Calculated properties

1. double perovskite Sr2LuNbO6, (010) face, slab thickness = 5.8 Å: HSE06 hybrid DFT calculated band-gap energy 4.28 eV
2. TiSn4S9Se (space group Cm): HSE06+D3(BJ) (remark: doubtful: differences from other cells or methods may come from unequal k-meshes, smearings or other settings) calculated band-gap energy 1.03 eV
3. MnNi5, (10-10)-cut slab, ~7 Å slab cut parallel to the {11-20} planes of the hexagonal parent structure: DFT (PBEsol) calculated band-gap energy 0.00 eV
4. Pd2CuIn (space group I4/mmm): vdW-DF3-opt1 calculated band-gap energy 0.00 eV
5. Au4Sn2Bi3 (space group C2/m), (110) face, slab thickness = 7.9 Å: HSE06 hybrid DFT calculated band-gap energy 0.00 eV
6. Ta2WMo2 (space group Fmm2): r²SCAN+SOC calculated band-gap energy 0.00 eV
7. TaRh2 (space group Pnma), (001) surface, 4.1 Å film: HSE06 hybrid DFT calculated band-gap energy 0.00 eV
8. Ti2MoCu (space group P4/mmm), (110) face, slab thickness = 8.9 Å: HSE06 hybrid DFT calculated band-gap energy 0.00 eV
9. Ti3GeC (space group Cmcm), (110) face, slab thickness = 12.1 Å: vdW-DF2 calculated band-gap energy 0.00 eV
10. SiS (space group C2/m): HISS calculated band-gap energy 1.23 eV
11. Sc3Pt2In (space group P4/mmm): HSE06 hybrid DFT calculated band-gap energy 0.00 eV
12. NaNiO6I (space group P312), (11-20) face, slab thickness = 7.4 Å: HSE06 hybrid DFT calculated band-gap energy 2.70 eV
13. BiSb2GaTe6 (space group P1), two-dimensional crystal, 2-layer-thick film: HSE12s calculated band-gap energy 0.86 eV
14. MgYRh2Sn2 (space group C2/m): HSE06 hybrid DFT calculated band-gap energy 0.00 eV
15. VW2Si6 (space group C222): HSE06 hybrid DFT calculated band-gap energy 0.00 eV
16. YCuBi2 (space group P4/nmm), (100) surface, 4.5 Å film: DFT (PBEsol) calculated band-gap energy 0.00 eV
17. NbRhAs2 (space group Pnma), (001) face, slab thickness = 12.7 Å: HSE06 hybrid DFT calculated band-gap energy 0.00 eV
18. Rh8Ni (space group I4/mmm), (110) face, slab thickness = 16.9 Å: HSE06 hybrid DFT calculated band-gap energy 0.00 eV
19. ordered SrPb2Te1.5Se1.5 (space group C2/m): HSE06 hybrid DFT calculated band-gap energy 1.30 eV
20. Ir4Ag3 (space group Fmmm): HSE06 hybrid DFT calculated band-gap energy 0.00 eV
21. CrRh3, (100) film, about 8 Å thick, with Pt for the outermost Cr: HSE06 hybrid DFT calculated band-gap energy 0.00 eV
22. SrZnSi (space group P6_3/mmc), (11-20) face, slab thickness = 8.5 Å: r2SCAN meta-GGA calculated band-gap energy 0.59 eV
23. InSeF (space group C2/m), two-dimensional crystal, 2-layer-thick film: WC calculated band-gap energy 1.60 eV
24. RbLiGeF6 (space group P312): HISS+SOC calculated band-gap energy 9.91 eV
25. lithium zirconate (space group Cmmm), (100) face, slab thickness = 4.2 Å: HSEsol calculated band-gap energy 5.68 eV [observed: bulk Li2ZrO3 (C2/c): smallest direct gap 5.5 eV (powder, UV-vis diffuse reflectance)]
26. D022 NbAl3 (space group I4/mmm), (100) surface, 9.6 Å film: r2SCAN meta-GGA calculated band-gap energy 0.00 eV [observed: bulk NbAl3 (tI8 (Al3Ti type), I4/mmm): band gap 0 eV (a metal, no gap)]
27. YHf4Ru5 (space group P4/mmm), (110) surface, 9.1 Å film: HSE06 hybrid DFT calculated band-gap energy 0.00 eV
28. CoNi2Cu (space group I4/mmm), (100) face, slab thickness = 5.2 Å: DFT (PBEsol) calculated band-gap energy 0.00 eV
29. Sr3SnTe4 (space group Pmm2): r2SCAN meta-GGA calculated band-gap energy 1.12 eV
30. Sc2Cr2CSi2 (space group C2/m), (010) face, slab thickness = 8.6 Å: HSE06 hybrid DFT calculated band-gap energy 0.00 eV
31. Fe2IrAl3 (space group P4/mmm), (110) surface, 4.1 Å film: HSE06 hybrid DFT calculated band-gap energy 0.00 eV
32. PdAu (space group Pmma), (100) face, slab thickness = 7.0 Å: HSE06 hybrid DFT calculated band-gap energy 0.00 eV